Simulation summary

When AuAgCd2 (Fm-3m) (on the lattice of AuAgZn2) is calculated with GGA-PBEsol, the single-crystal elastic constant C44 is 127.8 GPa and the Poisson's ratio νH in the Hill approximation is 0.426.
We ran PET-OMat-S (machine-learned potential) on rhombohedral thallium gallium telluride (TlGaTe2) (R-3m, no. 166) and found that its single-crystal elastic constant C44 is 9.83 GPa, its Poisson's ratio νH in the Hill approximation is 0.382, its polycrystalline longitudinal sound velocity is 2.347 km/s, its transverse acoustic velocity vT in polycrystalline form is 1.026 km/s and its Debye temperature ΘD from the average sound velocity is 110.6 K. Measurements on TlGaTe2 (TlSe type, I4/mcm) find a Debye temperature of 155 K.
When rhombohedral sodium bismuth sulfide (NaBiS2) (R-3m, no. 166) (at 4.5 gigapascals) is calculated with MACE-MPA-0 (machine-learned potential), the single-crystal elastic constant C44 is 37.30 GPa.
When rhombohedral cobalt palladium silicide (CoPd3Si8) (R-3m, no. 166) is calculated with PET-OMat-S (machine-learned potential) (remark: doubtful: it relaxed to a cell whose proportions differ from the given one's by over 8%), the single-crystal elastic constant C44 is 36.09 GPa, the Poisson's ratio νH in the Hill approximation is 0.365, the polycrystalline longitudinal sound velocity is 5.808 km/s, the transverse acoustic velocity vT in polycrystalline form is 2.674 km/s and the Debye temperature ΘD from the average sound velocity is 361.1 K.
We ran PET-OMat-S (machine-learned potential) on rhombohedral bismuth ruthenium titanium oxide (BiRuTi2O6) (R3, no. 146) and found that its single-crystal elastic constant C44 is 61.93 GPa.
We ran GGA-PBE on rutile HfO2 (P42/mnm) and found that its single-crystal elastic constant C44 is 104.2 GPa, its transverse acoustic velocity vT in polycrystalline form is 3.373 km/s and its Debye temperature ΘD from the average sound velocity is 480.2 K. In the lab, HfO2 (P21/c) shows a Debye temperature of 484 K (polycrystal, from elastic constants, from sonic-resonance elastic moduli).
When Ir2Sb (Fm-3m) is calculated with GGA-PBEsol, the single-crystal elastic constant C44 is 63.92 GPa, the free-carrier plasma energy averaged over all directions is 6.795 eV, the orientation-averaged ρλ product is 10.56 10⁻¹⁶ Ω m², the Poisson's ratio νH in the Hill approximation is 0.359, the polycrystalline longitudinal sound velocity is 4.492 km/s and the transverse acoustic velocity vT in polycrystalline form is 2.108 km/s.
When hexagonal Li6CS (P-6m2, no. 187) is calculated with PET-OMat-S (machine-learned potential), the single-crystal elastic constant C44 is 19.11 GPa, the Poisson's ratio νH in the Hill approximation is 0.343, the polycrystalline longitudinal sound velocity is 6.301 km/s, the transverse acoustic velocity vT in polycrystalline form is 3.084 km/s and the Debye temperature ΘD from the average sound velocity is 446.8 K.
When Sc8AlInN10 (R-3m) is calculated with PET-OMAD-S (machine-learned potential), the single-crystal elastic constant C44 is 122.1 GPa, the Poisson's ratio νH in the Hill approximation is 0.212, the polycrystalline longitudinal sound velocity is 8.816 km/s, the transverse acoustic velocity vT in polycrystalline form is 5.328 km/s and the Debye temperature ΘD from the average sound velocity is 788.6 K.
When rhombohedral magnesium zinc oxide (Mg5Zn2O7) (R-3m, no. 166) is calculated with SevenNet-l3i5 (machine-learned potential), the single-crystal elastic constant C44 is 65.99 GPa, the Poisson's ratio νH in the Hill approximation is 0.275, the polycrystalline longitudinal sound velocity is 7.624 km/s, the transverse acoustic velocity vT in polycrystalline form is 4.248 km/s and the Debye temperature ΘD from the average sound velocity is 658.1 K.
When trigonal indium gallium aluminum antimonide (InGaAlSb3) (P3m1, no. 156) is calculated with GGA-PBEsol (remark: doubtful), the single-crystal elastic constant C44 is 22.62 GPa, the Poisson's ratio νH in the Hill approximation is 0.296, the HV (empirical estimate) is 3.473 GPa, the polycrystalline longitudinal sound velocity is 3.913 km/s, the transverse acoustic velocity vT in polycrystalline form is 2.107 km/s and the Debye temperature ΘD from the average sound velocity is 223.4 K.
When B2 AlRu is calculated with GGA-PBE, the single-crystal elastic constant C44 is 124.6 GPa, the Poisson's ratio νH in the Hill approximation is 0.277, the polycrystalline longitudinal sound velocity is 6.649 km/s, the transverse acoustic velocity vT in polycrystalline form is 3.694 km/s and the Debye temperature ΘD from the average sound velocity is 513.3 K. As measured, it has a Poisson's ratio of 0.28 (polycrystal, experimental column of Table 8).
We ran PET-OMAD-S (machine-learned potential) on rhombohedral In (R-3m, no. 166) (remark: doubtful: it relaxed to a cell whose proportions differ from the given one's by over 8%) and found that its single-crystal elastic constant C44 is 5.08 GPa, its Poisson's ratio νH in the Hill approximation is 0.438, its polycrystalline longitudinal sound velocity is 2.554 km/s, its transverse acoustic velocity vT in polycrystalline form is 0.848 km/s and its Debye temperature ΘD from the average sound velocity is 97.47 K. Experimentally, In (A6 (tetragonal), I4/mmm) has a transverse speed of sound of 710 m/s. Experimentally, In (I4/mmm) has a Poisson's ratio of 0.45 (298 K), a longitudinal speed of sound of 2.56 km/s (polycrystal, 293 K) and a Debye temperature of 108 K.
We ran MACE-MPA-0 (machine-learned potential) on trigonal HgSiNSb (P3m1, no. 156) and found that its single-crystal elastic constant C44 is 3.69 GPa, its Poisson's ratio νH in the Hill approximation is 0.415, its polycrystalline longitudinal sound velocity is 3.384 km/s, its transverse acoustic velocity vT in polycrystalline form is 1.292 km/s and its Debye temperature ΘD from the average sound velocity is 155.9 K.
We ran SevenNet-0+D3(BJ) (machine-learned potential) on Hf3ZrSe8 (P-42m) and found that its single-crystal elastic constant C44 is 6.91 GPa, its Poisson's ratio νH in the Hill approximation is 0.444, its polycrystalline longitudinal sound velocity is 4.010 km/s, its transverse acoustic velocity vT in polycrystalline form is 1.275 km/s and its Debye temperature ΘD from the average sound velocity is 152.1 K.
When KYAg10 (P6/mmm) is calculated with PET-OMAD-S (machine-learned potential), the single-crystal elastic constant C44 is 26.89 GPa.
When MnSnNP (P3m1) is calculated with MACE-MPA-0 (machine-learned potential), the single-crystal elastic constant C44 is 14.85 GPa, the Poisson's ratio νH in the Hill approximation is 0.358, the polycrystalline longitudinal sound velocity is 3.841 km/s, the transverse acoustic velocity vT in polycrystalline form is 1.808 km/s and the Debye temperature ΘD from the average sound velocity is 236.7 K.
We ran SevenNet-l3i5 (machine-learned potential) on hexagonal YGaO3 (P6_3cm, no. 185) and found that its single-crystal elastic constant C44 is 96.44 GPa, its Poisson's ratio νH in the Hill approximation is 0.306, its polycrystalline longitudinal sound velocity is 6.782 km/s, its transverse acoustic velocity vT in polycrystalline form is 3.583 km/s and its Debye temperature ΘD from the average sound velocity is 510.6 K.
When rhombohedral lead germanide (PbGe9) (R3m, no. 160) is calculated with SevenNet-0 (machine-learned potential), the single-crystal elastic constant C44 is 9.80 GPa, the Poisson's ratio νH in the Hill approximation is 0.392, the polycrystalline longitudinal sound velocity is 3.075 km/s, the transverse acoustic velocity vT in polycrystalline form is 1.296 km/s and the Debye temperature ΘD from the average sound velocity is 147.7 K.
When hexagonal Na6SiTe (P-6m2, no. 187) is calculated with PET-OMat-S (machine-learned potential), the single-crystal elastic constant C44 is 6.12 GPa.
We ran MACE-MPA-0 (machine-learned potential) on tetragonal SrZrO2Se (P4/mmm, no. 123) and found that its single-crystal elastic constant C44 is 26.76 GPa, its Poisson's ratio νH in the Hill approximation is 0.281, its polycrystalline longitudinal sound velocity is 5.810 km/s, its transverse acoustic velocity vT in polycrystalline form is 3.206 km/s and its Debye temperature ΘD from the average sound velocity is 395.2 K.
When tetragonal silver gallium vanadium telluride (Ag2GaVTe4) (I-4, no. 82) is calculated with PET-OMat-S (machine-learned potential), the single-crystal elastic constant C44 is 13.81 GPa.
We ran PET-OMat-S (machine-learned potential) on tetragonal Mn-Co-Pt compound Mn3Co3Pt2 (P4mm, no. 99) (remark: not the ground state) and found that its single-crystal elastic constant C44 is 100.9 GPa.
When cubic ordered ZnTe0.25Se0.75 (P-43m, no. 215) is calculated with r²SCAN+D3(BJ), the single-crystal elastic constant C44 is 40.50 GPa, the Poisson's ratio νH in the Hill approximation is 0.299, the polycrystalline longitudinal sound velocity is 4.322 km/s, the transverse acoustic velocity vT in polycrystalline form is 2.313 km/s and the Debye temperature ΘD from the average sound velocity is 268.2 K.
We ran LDA on trigonal Ga2AlSbAs2 (P3m1, no. 156) and found that its single-crystal elastic constant C44 is 34.27 GPa, its Poisson's ratio νH in the Hill approximation is 0.258, its HV (empirical estimate) is 5.666 GPa, its polycrystalline longitudinal sound velocity is 4.792 km/s, its transverse acoustic velocity vT in polycrystalline form is 2.739 km/s and its Debye temperature ΘD from the average sound velocity is 313.1 K.
When trigonal copper zinc oxide (CuZn5O6) (P31m, no. 157) is calculated with MACE-MPA-0 (machine-learned potential), the single-crystal elastic constant C44 is 29.29 GPa, the Poisson's ratio νH in the Hill approximation is 0.382, the polycrystalline longitudinal sound velocity is 5.571 km/s, the transverse acoustic velocity vT in polycrystalline form is 2.437 km/s and the Debye temperature ΘD from the average sound velocity is 354.3 K.
We ran MACE-MPA-0 (machine-learned potential) on trigonal cadmium copper oxide (CdCuO2) (P3m1, no. 156) and found that its single-crystal elastic constant C44 is 8.93 GPa, its Poisson's ratio νH in the Hill approximation is 0.428, its polycrystalline longitudinal sound velocity is 4.372 km/s, its transverse acoustic velocity vT in polycrystalline form is 1.552 km/s and its Debye temperature ΘD from the average sound velocity is 216.8 K.
When rhombohedral lutetium cobalt manganese oxide (LuCoMnO4) (R3m, no. 160) is calculated with PET-OMat-S (machine-learned potential), the single-crystal elastic constant C44 is 62.98 GPa.
When InGa2AsSb2 (I-4m2) is calculated with PET-MAD-S 1.6 (machine-learned potential), the single-crystal elastic constant C44 is 35.53 GPa, the Poisson's ratio νH in the Hill approximation is 0.266, the HV (empirical estimate) is 4.184 GPa, the polycrystalline longitudinal sound velocity is 3.966 km/s, the transverse acoustic velocity vT in polycrystalline form is 2.240 km/s and the Debye temperature ΘD from the average sound velocity is 242.3 K.
When CuAu-ordered In0.5Ga0.5Sb is calculated with MACE-MPA-0 (machine-learned potential), the single-crystal elastic constant C44 is 29.32 GPa, the Poisson's ratio νH in the Hill approximation is 0.298, the HV (empirical estimate) is 3.176 GPa, the polycrystalline longitudinal sound velocity is 3.678 km/s, the transverse acoustic velocity vT in polycrystalline form is 1.972 km/s and the Debye temperature ΘD from the average sound velocity is 204.7 K.
When trigonal SnSi5Ge6 (P3m1, no. 156) is calculated with GFN1-xTB (tight binding), the single-crystal elastic constant C44 is 29.68 GPa, the Poisson's ratio νH in the Hill approximation is 0.298, the HV (empirical estimate) is 5.069 GPa, the polycrystalline longitudinal sound velocity is 5.384 km/s, the transverse acoustic velocity vT in polycrystalline form is 2.886 km/s and the Debye temperature ΘD from the average sound velocity is 333.3 K.
We ran GGA-PBEsol on RuCoAl2 (Fm-3m) and found that its single-crystal elastic constant C44 is 132.1 GPa, its free-carrier plasma energy averaged over all directions is 5.676 eV, its orientation-averaged ρλ product is 9.806 10⁻¹⁶ Ω m², its Poisson's ratio νH in the Hill approximation is 0.256, its polycrystalline longitudinal sound velocity is 7.110 km/s and its transverse acoustic velocity vT in polycrystalline form is 4.072 km/s.